Computed values

- rhombohedral strontium nitride bromide in No. 166: rev-vdW-DF2 volume 24.7 Å³ per atom [expt.: volume 24.37 Å³/atom (diffraction)]